{"formula": "SrCaTl", "sg": "Pnma", "xc": "PBEsol", "bulk modulus [GPa]": 26}
{"formula": "In2AlN3", "sg": "Cmc2_1", "xc": "r2SCAN", "bulk modulus [GPa]": 162}
{"formula": "MnInAlS4", "sg": "Pnma", "xc": "r2SCAN", "bulk modulus [GPa]": 71}
{"formula": "TaRu7", "sg": "P-6m2", "xc": "r2SCAN", "bulk modulus [GPa]": 313}
{"formula": "CeZr2Pb", "sg": "Cmcm", "xc": "r2SCAN", "bulk modulus [GPa]": 64}
{"formula": "MnCo4Ga5", "sg": "P4/mmm", "xc": "r2SCAN", "bulk modulus [GPa]": 154}
{"formula": "BaCaPd", "sg": "P21/c", "xc": "r2SCAN", "bulk modulus [GPa]": 24}
{"formula": "Cd2ZnTe2Se", "sg": "P3m1", "xc": "r²SCAN+rVV10", "bulk modulus [GPa]": 49}
{"formula": "Hf4N3", "sg": "R-3m", "xc": "r2SCAN", "bulk modulus [GPa]": 236}
{"formula": "HfReSi", "sg": "P-62m", "xc": "r2SCAN", "bulk modulus [GPa]": 232}
{"formula": "Mn3Se2S4", "sg": "P3m1", "xc": "r2SCAN", "bulk modulus [GPa]": 26}
{"formula": "tetragonal magnesium manganite", "xc": "r²SCAN+U", "bulk modulus [GPa]": 145, "lab value": "MgMn2O4 (tetragonal spinel, I41/amd): bulk modulus 156 GPa (high-pressure synchrotron powder XRD)"}
{"formula": "ScNbGe", "sg": "P4/nmm", "xc": "r2SCAN", "bulk modulus [GPa]": 120}
{"formula": "ScCu6Si2", "sg": "P-3m1", "xc": "r2SCAN", "bulk modulus [GPa]": 135}
{"formula": "Li3Ba3Ag2", "sg": "Cmcm", "xc": "r²SCAN+rVV10", "bulk modulus [GPa]": 17}
{"formula": "BaBiSe3", "sg": "P2_12_12_1", "xc": "r2SCAN", "bulk modulus [GPa]": 30}